{"compound": "tetragonal ordered CsCl0.5Br0.5", "space_group": "P4/mmm", "method": "PET-OMAD-S (machine-learned potential)", "remark": "without LO-TO splitting", "maximum zone-center phonon frequency (no LO-TO splitting) [cm⁻¹]": 119}
{"compound": "trigonal ordered Sn0.2Si0.8C", "space_group": "P3m1", "system": "+4.5% uniaxial strain along [11-20]", "method": "DFT (PBEsol)", "mean lateral strain ε_lat [%]": -0.764}
{"compound": "monoclinic AlVHf3Si3", "space_group": "Pm", "method": "PET-OMat-S (machine-learned potential)", "V/N [Å3/atom]": 16.7}
{"compound": "cubic GaPtLi2", "space_group": "F-43m", "method": "DFT (LDA)", "density of states within about 0.2 eV of the Fermi energy [states/eV per atom]": 0.327, "Fermi velocity averaged over the Fermi surface [10⁵ m/s]": 8.848}
{"compound": "hexagonal Ir3LaGe2", "space_group": "P6/mmm", "method": "DFT (PBE)", "V/N [Å3/atom]": 18.2}
{"compound": "tetragonal Cd5S2Se2Te", "space_group": "I-4m2", "method": "PET-OMat-S (machine-learned potential)", "frequency of the lowest Γ-point optical mode (negative values denote imaginary frequencies) [cm⁻¹]": 31.31}
{"compound": "Hf3ZrO8", "space_group": "P1", "system": "-0.75% biaxial strain in the (001) plane", "method": "MACE-MPA-0 (machine-learned potential)", "strain energy per atom [meV/atom]": 1.728, "average in-plane stress (tensile positive) [GPa]": -3.297}
{"compound": "MgCo3Ni3Sn6", "space_group": "Cmm2", "system": "+1.6% biaxial strain in the (001) plane", "method": "DFT (PBEsol)", "V/N [Å3/atom]": 16.1}
{"compound": "hexagonal TiSiC2", "space_group": "P6_3mc", "system": "+1.5% uniaxial strain along [0001]", "method": "PBE0", "theoretical band gap E_g [eV]": 2.69}
{"compound": "orthorhombic Sn2HfSr3O9", "space_group": "Cmmm", "method": "DFT (PBEsol)", "formation energy from the elements [eV atom⁻¹]": -2.71}
{"compound": "orthorhombic Ni6FePt", "space_group": "Cmmm", "method": "SevenNet-0 (machine-learned potential)", "Hill shear modulus [GPa]": 55.67, "E_VRH [GPa]": 153.6}
{"compound": "trigonal Nb2CN", "space_group": "P3m1", "method": "DFT (PBEsol)", "density of states within about 0.2 eV of the Fermi energy [states/eV per atom]": 0.686}
{"compound": "TiHfS2Se2", "system": "isolated sheet, +2% biaxial strain in its plane", "method": "DFT (PBE)", "theoretical band gap E_g [eV]": 0.00}
{"compound": "ZrSSe", "system": "isolated sheet", "method": "optB88-vdW", "ionization energy [eV]": 6.08}
{"compound": "monoclinic AgSc2KO4", "space_group": "C2/m", "method": "DFT (LDA)", "theoretical minimum vertical band gap [eV]": 2.728}
{"compound": "wurtzite lithium iodide", "system": "-1.2% biaxial strain in the (0001) plane", "expt.": "LiI (P63mc): optical gap = 6.12 eV (film, exciton spectrum)", "method": "GW (G0W0 from PBE)", "theoretical minimum vertical band gap [eV]": 6.462}
{"compound": "hexagonal phosphorus tribromide", "space_group": "P6_3", "system": "-1% biaxial strain in the (0001) plane", "method": "r2SCAN+D3(BJ)", "V/N [Å3/atom]": 33.1}
{"compound": "orthorhombic TaTiSi4", "space_group": "F222", "system": "+2% biaxial strain in the (010) plane", "method": "DFT (PBEsol)", "V/N [Å3/atom]": 14.6}
{"compound": "ordered WSe1.5S0.5", "system": "isolated sheet, +2% biaxial strain in its plane", "method": "r2SCAN+rVV10", "remark": "doubtful", "direction-averaged hole mass m_h (harmonic mean) [m_e]": 2.204}
{"compound": "orthorhombic GaScYN3", "space_group": "Imm2", "method": "GW (G0W0 from PBE)", "theoretical minimum vertical band gap [eV]": 2.505}
{"compound": "monoclinic ordered Hf0.8Ti0.2O2", "space_group": "C2/m", "method": "DFT (PBEsol)", "formation energy from the elements [eV atom⁻¹]": -3.46}
{"compound": "tetragonal NbTiSr2O6", "space_group": "P4/mmm", "system": "-3% biaxial strain in the (001) plane, other dimensions held", "method": "vdW-DF-cx", "density of states within about 0.2 eV of the Fermi energy [states/eV per atom]": 0.184}
{"compound": "tetragonal MgNaCsSe2", "space_group": "P-4m2", "method": "DFT (PBEsol)", "effective mass of electrons [m_e]": 0.23}
{"compound": "PX-phase PTO", "method": "DFT (r2SCAN)", "effective mass of electrons [m_e]": 1.10}
{"compound": "rhombohedral Cu3Ni2", "space_group": "R-3m", "method": "AM05", "remark": "doubtful", "maximum spin magnetic moment on a single atom [Bohr magnetons]": 0.131}
{"compound": "Y2Sc3InN6", "space_group": "Cm", "system": "-1.2% biaxial strain in the (001) plane", "method": "DFT (PBE)", "V/N [Å3/atom]": 12.7}
{"compound": "geikielite (magnesium titanate)", "space_group": "R-3", "method": "rigid-ion Morse (force field)", "Hill shear modulus [GPa]": 78.90, "E_VRH [GPa]": 204.1, "elastic constant C11 [GPa]": 324.1, "elastic constant C12 [GPa]": 127.8, "elastic constant C13 [GPa]": 81.63, "elastic constant C33 [GPa]": 267.8}
{"compound": "CdFeO2", "space_group": "P4/mmm", "system": "at 1.5 GPa", "method": "MACE-MPA-0 (machine-learned potential)", "V/N [Å3/atom]": 12.5}
{"compound": "In2PAs", "space_group": "P-4m2", "system": "+0.75% uniaxial strain along [001]", "method": "B3LYP", "theoretical band gap E_g [eV]": 1.07}
{"compound": "orthorhombic nickel monoboride", "space_group": "Cmcm", "system": "-1.5% uniaxial strain along [001]", "expt.": "NiB (oC8, Cmcm): a = 2.93 Å (on the paper's own axes); unstrained NiB (CrB type, Cmcm): density = 7.13 g/cm³", "method": "DFT (PBEsol)", "lattice parameter a [angstrom]": 2.918, "lattice parameter b [angstrom]": 7.315, "unit-cell edge length c [angstrom]": 2.925, "volumetric mass density [g cm⁻³]": 7.395, "average nearest-neighbour interatomic distance [angstrom]": 1.928, "shortest B–neighbor distance in the first coordination shell [angstrom]": 1.774}
{"compound": "cubic RbCsO", "space_group": "F-43m", "system": "-1.5% biaxial strain in the (001) plane, other dimensions held", "method": "SevenNet-l3i5 (machine-learned potential)", "strain energy per atom [meV/atom]": 2.693, "average in-plane stress (tensile positive) [GPa]": -1.029}
{"compound": "tetragonal CrCuTl4F8", "space_group": "P4/mmm", "method": "PBE+U", "maximum spin magnetic moment on a single atom [Bohr magnetons]": 3.310}